| formula | symmetry | case | measured | functional | remark | result |
|---|---|---|---|---|---|---|
| SiSe₂ (silicon diselenide) | Ibam, orthorhombic | - | SiSe2 (phase not stated): band gap 2.4 eV | HISS+SOC | - | calculated largest energy gap near the Fermi level 3.301 eV; calculated HOMO-LUMO gap 3.301 eV |
| stannite copper cadmium tin sulfide | - | - | band gap 1.39 eV (tetragonal) | HSE06 | doubtful | calculated largest energy gap near the Fermi level 1.105 eV |
| spinel zinc cobaltite | - | neutral vacancy on the zinc sublattice, 28 atoms per supercell | ZnCo2O4 (Fd-3m): optical gap 2.26 eV (film, optical transmission) | SCAN+rVV10 | - | calculated largest energy gap near the Fermi level 1.560 eV; calculated HOMO-LUMO gap 0.000 eV |
| LiNbO3-type ZnTiO3 | R3c | - | ZnTiO3 (R-3): band gap 3.1 eV | OFR2 | - | calculated largest energy gap near the Fermi level 2.944 eV; calculated HOMO-LUMO gap 2.944 eV |
| Ba2Ag2S2Se | P-1 | Te substituting for S, 1 in 10 | - | M08-SO | - | calculated largest energy gap near the Fermi level 3.761 eV; calculated HOMO-LUMO gap 3.761 eV |
| FeSi2 | Cmce | Os substituting for Fe (site 2 of 2), 1 in 8 | undoped FeSi2 (Cmce): band gap 0.88 eV (thermal gap, extrapolated to 0 K, intrinsic resistivity) | HSE06 | - | calculated largest energy gap near the Fermi level 1.449 eV; calculated HOMO-LUMO gap 1.449 eV |
| ordered MgS₀.₂₅Te₀.₇₅ | Pmn2₁, orthorhombic | sulfur-site arsenic, 1 out of 4 | - | r2SCAN | - | calculated largest energy gap near the Fermi level 2.283 eV; calculated HOMO-LUMO gap 0.581 eV |
| palmierite-type barium orthovanadate | - | barium-site sodium (6-fold site), 1 out of 6 | undoped Ba3V2O8 (R-3m): band gap 3.8 eV (powder, diffuse reflectance) | r2SCAN+rVV10 | - | calculated largest energy gap near the Fermi level 3.968 eV; calculated HOMO-LUMO gap 0.000 eV |
| Hg₂SiTe₄ | I-4, tetragonal | mercury-site gold (site 2 of 2), 1 out of 10 | - | r2SCAN+rVV10 | - | calculated largest energy gap near the Fermi level 0.800 eV; calculated HOMO-LUMO gap 0.000 eV |
| InGa₂Al₅N₈ | P-4m2, tetragonal | neutral vacancy on the gallium sublattice, 32 atoms per supercell | - | DSH | doubtful | calculated largest energy gap near the Fermi level 1.906 eV |
| Cu₂CdSiS₄ | Pmn2₁, orthorhombic | sulfur-site tin (site 2 of 3), 1 out of 16 | undoped Cu2CdSiS4 (wurtz-stannite, Pmn21): band gap 2.45 eV (300 K, indirect) | HSE06 | doubtful | calculated largest energy gap near the Fermi level 0.761 eV |
| BaSiO3 | R-3m | Ni substituting for Si (site 1 of 2), 16.7% Ni | - | r2SCAN | doubtful | calculated largest energy gap near the Fermi level 2.554 eV |